First-principles data

In the lab, NdCsTe2 (R-3m) shows a volume of 40.78 Å³/atom (diffraction). DFT-PBEsol predicts that NdCsTe2 [R-3m, no. 166] (remark: not the ground state) has an atomic volume of 40.1 Å³/atom.
DFT (LDA) predicts that ordered MgGe0.5Si0.5N2 [Pc, no. 7] has an atomic volume of 11.1 Å³/atom.
DFT-PBE predicts that ordered Cs0.6Na0.4Cl [P4/mmm, no. 123] has an atomic volume of 30.9 Å³/atom.
MACE-MPA-0 (machine-learned potential) predicts that BeHgZn2Te4 [Pm] has an atomic volume of 29.6 Å³/atom.
DFT-PBE gives SnRu2Sr3O9 [P4/mmm, no. 123] ((110) in-plane biaxial strain of -1%) an atomic volume of 12.8 Å³/atom.
DFT-PBE gives Fe10V2Tb [Immm, no. 71] an atomic volume of 12.9 Å³/atom.
DFT-PBE predicts that Nb2TaC3 [P-3m1, no. 164] ((0001) in-plane biaxial strain of +1.6%) has an atomic volume of 11.4 Å³/atom.
DFT-PBE gives zinc-blende Si0.5Ge0.5 an atomic volume of 21.9 Å³/atom.